PBEsol predicts that V4CN3 (space group Pm-3m) (uniaxial [001] strain of -2.4%) has a volume per atom of 8.4 Å³ per atom.

PBE predicts that Ba3Ti2SnO9 (space group Cmmm) has an effective mass of electrons of 2.43 mₑ.

LDA predicts that tantalum diselenide (TaSe2) (space group R-3m) has a calculated E_gap of 0.00 eV. In the lab, TaSe2 (P63/mmc) shows a band gap of 0 eV (a metal, no gap).

LAK gives tetragonal barium metaplumbate a volume per atom of 16.3 Å³ per atom. In experiments on BaPbO3 (C2/m), the volume is 15.47 Å³/atom (diffraction).

PBEsol gives In2HfSiO7 (space group Cm) (on the lattice of In2GeSiO7) an average nearest-neighbor distance ⟨dNN⟩ of 1.809 Å and a mean bond length between the Hf site and its 4 nearest neighbours of 1.935 Å.

r2SCAN gives Ag3Cu3Sn2 (space group P-6m2) an a-axis length of 5.842 Å, a length of lattice vector c of 4.490 Å, a density ρ of 9.405 g/cm³, an average nearest-neighbor distance ⟨dNN⟩ of 2.791 Å, a shortest Sn–X distance (X in the first shell) of 2.837 Å and a longest Sn bond length in the first coordination shell of 2.922 Å.

LDA predicts that Zr3Ti3In2C2 (space group P4mm) has a calculated E_gap of 0.00 eV.

rev-vdW-DF2 predicts that Ge2SbAsTe5 (space group P3m1) (+1% isotropic strain within the (0001) plane) has a volume per atom of 29.1 Å³ per atom.

PBEsol predicts that a sheet of GeCrTe3 has a highest spin moment of any atom of 3.073 Bohr magnetons.

vdW-DF predicts that ZrSi3C4 (space group Pmm2) (cell parameters taken from GeSi3C4) has an average DOS within approximately ±0.2 eV of the Fermi level of 0.158 states/eV per atom.

PBE gives IrPt2NiSi4 (space group Pm) a shortest Si–X distance (X in the first shell) of 2.368 Å and a longest Si bond length in the first coordination shell of 2.794 Å.

PBE predicts that Ti2TaMoSi4 (space group Pmm2) has a volume per atom of 15.1 Å³ per atom.